Bi1 Cl2 Cu1 Se1 (space group Cmcm, orthorhombic), (001) biaxial strain, ε = +0.8% by PET-MAD-S 1.6+D3(BJ) (machine-learned potential) => average volume per atom 22.7 Å³ per atom
B1 Ga1 P2 (space group P3m1, trigonal), (0001) biaxial strain, ε = +2% by GGA-PBEsol => average volume per atom 16.1 Å³ per atom
alpha-quartz SiO$_{2}$ (space group P3$_{2}$21, trigonal), under uniaxial strain of +0.75% in the [0001] direction by GGA-PBEsol => average volume per atom 13.0 Å³ per atom [expt.: unstrained SiO2 (P3121): volume = 12.58 Å³/atom (diffraction)]
C2 V1 Zr1 (space group R$\bar{3}$m, rhombohedral) by SevenNet-l3i5 (machine-learned potential) => average volume per atom 11.0 Å³ per atom
RuFeTe2Se2 (space group P2/m), +0.5% biaxial strain in the (100) plane by r²SCAN (remark: doubtful) => average volume per atom 20.0 Å³ per atom
Lu1 O4 Ta1 (space group P$\bar{4}$m2, tetragonal) by GGA-PBE => average volume per atom 11.5 Å³ per atom [expt.: Lu1 O4 Ta1 (P2/c): volume = 11.92 Å³/atom (diffraction)]
Mo1 Se4 W1 (space group Pmmn, orthorhombic), under uniaxial strain of -3% in the [001] direction by GFN1-xTB (tight binding) => average volume per atom 18.9 Å³ per atom
C1 Ge1 Si2 (space group P3m1, trigonal), (0001) biaxial strain, ε = +0.5% by GGA-PBEsol => average volume per atom 15.2 Å³ per atom
NaH (space group Fm-3m), +0.5% biaxial strain in the (001) plane by GGA-PBEsol => average volume per atom 13.9 Å³ per atom [expt.: unstrained NaH (Fm-3m): volume = 14.53 Å³/atom (diffraction)]
O6 Ru1 Sr2 Ti1 (space group P4/mbm, tetragonal), (001) biaxial strain, ε = -2% by SevenNet-l3i5 (machine-learned potential) => average volume per atom 12.1 Å³ per atom
Ga1 P1 by SCAN => average volume per atom 20.5 Å³ per atom [expt.: volume = 20.24 Å³/atom (diffraction)]
ideal beta-cristobalite GeO$_{2}$ by PBEsol+D3(BJ) => average volume per atom 21.4 Å³ per atom [expt.: GeO2 (P42/mnm): volume = 9.22 Å³/atom (diffraction)]
C1 Ca1 N2 (space group R$\bar{3}$m, rhombohedral), (0001) biaxial strain, ε = -1% by GGA-PBEsol => average volume per atom 14.1 Å³ per atom [expt.: unstrained C1 Ca1 N2 (R-3m): volume = 14.54 Å³/atom (diffraction)]
Al3 As5 Ga3 Sb1 (space group P3m1, trigonal), (0001) biaxial strain, ε = -1% by PET-OMat-S (machine-learned potential) => average volume per atom 24.3 Å³ per atom
tetragonal PbTiO$_{3}$ (space group P4mm, tetragonal), (110) biaxial strain, ε = +1.6% by PBE+U => average volume per atom 14.2 Å³ per atom [expt.: unstrained PbTiO3 (P4mm): volume = 12.67 Å³/atom (158 K, diffraction)]
Mg1 S3 Zn2 (space group P3m1, trigonal) by MACE-MPA-0 (machine-learned potential) => average volume per atom 21.2 Å³ per atom